Calculated properties

formula & symmetry & system & method & remark & volume [Å³/atom] & observed \\
\hline
PbCd2Se2Te & P3m1 & - & r2SCAN & - & 26.7 & - \\
Sn4CuAu2 & R-3m & - & AM05 & - & 22.2 & - \\
CdAl7Ir2Ba2 & P2/m & - & PET-MAD-S 1.6 (machine-learned potential) & - & 22.1 & - \\
Ga6ZrMg & C2/m & atomic ordering with C2/m symmetry & PBEsol & - & 17.0 & - \\
C16H11BrO & P21/c & at 1.5 gigapascals & HSE06+D3 & - & 9.6 & C16H11BrO (P21/c) at ambient pressure: volume = 10.64 Å³/atom (153 K, diffraction) \\
Al8Fe4Hf & I4/mmm & at 7.5 gigapascals & LDA & - & 12.7 & - \\
GaFe4Ti3 & P4/mmm & +3% biaxial strain parallel to (001) & TM & - & 12.9 & - \\
C8H4I2O2 & C2/c & - & r²SCAN+D3(BJ) & - & 14.7 & - \\
AlInO3 & R3c & -1.5% biaxial strain parallel to (0001) & r2SCAN & - & 10.0 & - \\
InPS2 & R-3m & - & MACE-MPA-0 (machine-learned potential) & - & 23.3 & - \\
Sc2Zr3Co2 & C2/m & - & PBEsol & - & 18.9 & - \\
Ga2Al2InSb5 & Cc & - & PBEsol & - & 30.0 & - \\
RbLuTe2 & P63/mmc & - & BEEF-vdW & - & 37.8 & - \\
YPd2Al3 & P6/mmm & - & PET-OMat-S (machine-learned potential) & - & 17.7 & - \\
MgZr4 & C2/m & - & r2SCAN & - & 23.0 & - \\
Pd2CuSn & P4/mmm & - & PET-OMat-S (machine-learned potential) & - & 15.8 & - \\
MoNb4Si3C8 & P3m1 & +0.8% biaxial strain parallel to (0001) & PET-OMAD-S (machine-learned potential) & - & 12.6 & - \\
MoTaSnS6 & P3m1 & at 1.5 gigapascals & LDA & - & 18.1 & - \\
MnNaCs2H6 & P-3m1 & spin-parallel state & WC & - & 18.6 & - \\
CoNi3Ge2 & P4mm & +2.4% biaxial strain in the (001) plane & LAK & - & 12.8 & - \\
RhAuSe2 & P63/mmc & - & LDA & - & 21.1 & - \\
Ga4SbN3 & P63mc & - & PET-OMat-S (machine-learned potential) & - & 15.6 & - \\
PbRuO3 & P21/m & - & MACE-MPA-0 (machine-learned potential) & doubtful: it relaxed to a cell whose proportions differ from the given one's by over 8% & 13.8 & - \\
CdBr2 & I-42d & - & PBEsol & - & 34.1 & - \\
Pt2B & P4/mmm & - & PET-OMat-S (machine-learned potential) & - & 13.2 & - \\
CaBeP2Te3Se3 & P1 & - & r²SCAN+D3(BJ) & - & 28.5 & - \\
In4Pd2Sc3 & P-6 & - & rev-vdW-DF2 & - & 20.6 & - \\
Hf3CdHg2Ga6 & C2/m & at 9 GPa & r2SCAN & - & 16.8 & - \\
Cu2ZnSnS4 & Ama2 & +2.4% uniaxial strain along [100] & PBEsol & - & 19.7 & unstrained Cu2ZnSnS4 (I-4): volume = 20.02 Å³/atom (293 K, diffraction) \\
ZnBeTe2 & Pna21 & - & MACE-MPA-0 (machine-learned potential) & - & 26.3 & - \\
GaSc3 & I4/mmm & - & PBEsol & - & 20.3 & - \\
V4AgAuS8 & Cm & at 1.5 GPa & r2SCAN & - & 18.7 & - \\